Calculated properties

crystal & symmetry & case & theory & remark & result & measured \\
\hline
WY$_{6}$O$_{12}$ & #148 & +2% [0001] uniaxial strain & r²SCAN & - & energy relative to the unstrained cell 3.397 meV/atom; uniaxial stress, positive in tension 4.114 GPa & - \\
C$_{6}$H$_{2}$B$_{2}$Cl$_{2}$Se$_{4}$ & #2 & (001) in-plane biaxial strain of -2% & LDA & doubtful & hole mass (harmonic mean over directions) 2.301 m_e & - \\
SnY$_{4}$PTe$_{2}$ & #74 & - & PET-OMAD-S (machine-learned potential) & - & volume 26.9 Å³ per atom & - \\
Co$_{2}$PuSi$_{2}$ & #69 & +1.5% [100] uniaxial strain & MACE-MPA-0 (machine-learned potential) & - & energy relative to the unstrained cell 1.616 meV/atom; uniaxial stress, positive in tension 2.263 GPa & - \\
C$_{2}$H$_{18}$CdN$_{2}$O$_{12}$S$_{2}$ & #2 & pressurized to 1 GPa & HSE06+D3(BJ) & - & calculated band gap 6.58 eV & - \\
In$_{6}$BAs$_{7}$ & #160 & - & MACE-MPA-0 (machine-learned potential) & - & energy of formation -0.06 eV per atom & - \\
rock salt CaO & - & (110) in-plane biaxial strain of -3.6%, no out-of-plane cell relaxation & HSE06+BSE & - & binding energy of the lowest direct exciton 0.432 eV; energy of the lowest bright exciton 5.105 eV; refractive index at 589 nm with excitons 2.011 & unstrained CaO (cubic, Fm-3m): refractive index = 1.837 (293 K) \\
Ga$_{2}$Ti$_{5}$N$_{3}$ & #166 & pressurized to 4 GPa & mBEEF & - & density of states within about 0.2 eV of the Fermi level 0.492 states/eV per atom & - \\
NiCoW$_{2}$Si$_{2}$ & #166 & constrained to the Ta$_{2}$CoNiSi$_{2}$ lattice & HSE & - & density of states within about 0.2 eV of the Fermi level 0.554 states/eV per atom & - \\
AlNi$_{3}$U$_{2}$ & #194 & +2.4% [11$\bar{2}$0] uniaxial strain & GGA-PBEsol & - & mean transverse strain -0.728 % & - \\
CdZn3S4 & I-42m & - & PET-OMat-S (machine-learned potential) & - & shear modulus (Hill average) 29.31 GPa; Young's modulus (Hill average) 76.38 GPa; elastic constant C11 89.13 GPa; elastic constant C12 52.97 GPa; elastic constant C13 52.27 GPa; elastic constant C33 88.36 GPa & - \\
CoTeBr & P21/m & - & B3LYP & - & calculated smallest direct gap 2.140 eV & - \\
MoRhNi2 & P4/mmm & - & r²SCAN & - & longitudinal speed of sound in a polycrystal 6.123 km/s; transverse speed of sound in a polycrystal 3.113 km/s; elastic Debye temperature 447.3 K & - \\
K3TeO3F3 & R3 & +1.5% biaxial strain in the (0001) plane & MS2 & - & calculated smallest direct gap 3.387 eV & - \\
Mo2RhNi & Pmmn & - & MACE-MPA-0 (machine-learned potential) & - & bulk modulus 250 GPa & - \\
GeHfS$_{2}$Te$_{2}$ & #164 & - & BEEF-vdW & - & energy of formation -0.44 eV per atom & - \\
Li2TaNbO6 & R3 & - & LDA & doubtful: it includes the strain energy of another functional's geometry & energy of formation -2.98 eV per atom & - \\
TiZr$_{4}$ScGe$_{4}$ & #83 & - & GGA-PBEsol & - & lowest optical phonon at the zone centre (negative if imaginary) 117.2 cm⁻¹ & - \\
ZrPt6Cu & P4/mmm & at 16 GPa & vdW-DF-C09 & - & density of states within about 0.2 eV of the Fermi level 0.803 states/eV per atom & - \\
SnTe$_{3}$ & #129 & - & MACE-MPA-0 (machine-learned potential) & - & energy of formation -0.13 eV per atom & - \\
BiCd$_{2}$AcO$_{6}$ & #146 & R3 configuration, 62% heteroatomic pairs & r²SCAN & - & volume 14.9 Å³ per atom & - \\
Ge$_{2}$N$_{2}$O & #36 & +1% [010] uniaxial strain & GGA-PBEsol & - & volume 13.9 Å³ per atom & unstrained Ge2N2O (Cmc21): volume = 13.68 Å³/atom (diffraction) \\
C$_{16}$H$_{6}$Cl$_{2}$N$_{4}$ & #14 & - & r2SCAN+D3(BJ) & - & lattice constant a 3.735 Å; lattice constant b 19.20 Å; lattice constant c 8.967 Å; density 1.724 g/cm³; mean distance to the nearest neighbour 1.253 Å; β of the conventional cell 103.1 ° & - \\
RbGdSeS & P2/m & - & LDA+U+SOC & - & net moment 1.74 μB per atom & - \\